## Ti2SrPbO6 (space group Fm-3m)
PBE results
remark: doubtful: it includes the strain energy of another functional's geometry
E_form: -2.7 eV atom⁻¹

## In2B2N3As (space group Cm), using the In2B2N3P cell parameters
rev-vdW-DF2 results
calculated band gap Eg: 0.0 eV

## TlAgLi2 (space group Fm-3m)
PBEsol results
E_form: -0.2 eV atom⁻¹

## Mo3ReS8 (space group Pmm2), +0.5% uniaxial strain along [100]
PBE+D3(BJ) results
cell parameter a: 3.148 Å
unit-cell parameter b: 12.02 Å
lattice parameter c: 5.444 Å
ρ_calc: 5.887 g cm⁻³
nearest-neighbor distance averaged over all atoms: 2.392 Å
shortest Mo–neighbor distance in the first coordination shell: 2.399 Å

## InTaAs2Cl2 (space group Pm), +1.6% biaxial strain in the (001) plane, other dimensions held
HSE06 results
calculated band gap Eg: 0.0 eV

## AlInO3 (space group R32), -2% (10-10) biaxial strain
PET-MAD-S 1.6 (machine-learned potential) results
average volume per atom: 10 A^3/atom

## MnLiAs (space group P4/nmm), +1% (001) biaxial strain
PBE results
magnetic moment: 0.0 μB per atom

## Cu2F3 (space group R-3c)
revPBE results
remark: doubtful: it includes the strain energy of another functional's geometry
E_form: -1.1 eV atom⁻¹

## NiPtGeSi (space group P21/m)
PBE results
N(E) within ~0.2 eV of EF: 0.363 states/eV per atom

## MgPbBi2 (space group P4/mmm), -1.2% biaxial strain in the (001) plane
LDA results
N(E) within ~0.2 eV of EF: 0.492 states/eV per atom
mean carrier speed at the Fermi energy: 9.958 10⁵ m/s
mean biaxial stress (tension positive): -0.733 GPa

## PtS2 (space group P-3m1), +3% strain along the [1-100] axis, no transverse cell relaxation
PBE+D3(BJ) results
remark: without LO-TO splitting
maximum zone-center phonon frequency (no LO-TO splitting): 324 cm⁻¹
observed: PtS2 (P-3m1): highest zone-centre phonon = 343 cm⁻¹ (film, Raman)

## Mo2Se3Te (space group P3m1), -1% (0001) biaxial strain
PBE+D3(BJ) results
cell parameter a: 3.298 Å
lattice parameter c: 13.02 Å
ρ_calc: 7.534 g cm⁻³
nearest-neighbor distance averaged over all atoms: 2.556 Å
shortest Se–neighbor distance in the first coordination shell: 2.521 Å
d_max from Se to its first coordination shell: 2.533 Å

## alpha-WO3 (space group P4/nmm)
LDA results
total energy with respect to the Pbca structure: 8.85 meV per atom

## Ru2PtAgAl2 (space group P4mm)
SevenNet-0 (machine-learned potential) results
remark: doubtful: it relaxed to a cell whose proportions differ from the given one's by over 8%
compression modulus: 199 GPa

## SnBr2, sheet
LDA results
remark: without LO-TO splitting
maximum zone-center phonon frequency (no LO-TO splitting): 178 cm⁻¹

## Sc3GaN4 (space group C2/m)
PBE results
calculated direct band gap: 1.300 eV

## InScN2 (space group P-3m1), under uniaxial strain of +1.2% in the [0001] direction
PBE results
remark: doubtful
mean high-frequency relative permittivity: 10.40
n_avg (long-wavelength limit, mean over directions): 3.225

## GeTe, sheet
PBEsol results
calculated direct band gap: 0.758 eV

## W6MoN7 (space group P-6m2)
PBE results
N(E) within ~0.4 eV of EF: 0.512 states/eV per atom

## 1T-PtSe2 (space group P-3m1)
LDA results
remark: doubtful: it relaxed to a cell whose proportions differ from the given one's by over 8%
minimum optical phonon frequency ω_min at the Γ point (imaginary modes negative): 165.6 cm⁻¹

## Ta2ZrHfTe8 (space group P2/m), under uniaxial strain of +1.2% in the [010] direction
r2SCAN+D3(BJ) results
calculated band gap Eg: 0.0 eV

## Mo4SeS7 (space group Cm), +2.25% biaxial strain in the (001) plane
GFN1-xTB (tight binding) results
remark: doubtful: it relaxed to a cell whose proportions differ from the given one's by over 8%
conduction-band effective mass: 0.81 m₀

## Pb2CdSeTe2 (space group P3m1)
PBEsol results
harmonic average of the effective mass of holes over crystal directions: 0.512 m₀

## GePb4C5 (space group R3m)
LDA results
N(E) within ~0.2 eV of EF: 0.387 states/eV per atom

## HfPtSe4, sheet
PBE0@PBE results
IP: 5.7 eV

## PdTiSi2 (space group P21/m)
LDA results
N(E) within ~0.2 eV of EF: 0.337 states/eV per atom

## CrTiC (space group R3m)
MACE-MPA-0 (machine-learned potential) results
compression modulus: 161 GPa

## Hg2SSe (space group P63mc)
PBEsol results
average volume per atom: 27 A^3/atom

## Ni3CoSi8 (space group C2/m)
LDA results
average volume per atom: 12 A^3/atom

## PtPdSi (space group F-43m), +3% uniaxial strain along [001]
PET-MAD-S 1.6 (machine-learned potential) results
remark: without LO-TO splitting
maximum zone-center phonon frequency (no LO-TO splitting): 312 cm⁻¹

## MgZnO2 (space group P-6m2), -1.5% biaxial strain in the (10-10) plane
PBEsol results
calculated direct band gap: 1.918 eV
observed: MgZnO2 (alloy, P63mc): band gap = 4.5 eV (film)

## wurtzite BN
PBEsol results
calculated direct band gap: 8.210 eV
observed: BN (hexagonal (layered), P63/mmc): smallest direct gap = 6.42 eV (film, 300 K, photocurrent excitation spectroscopy)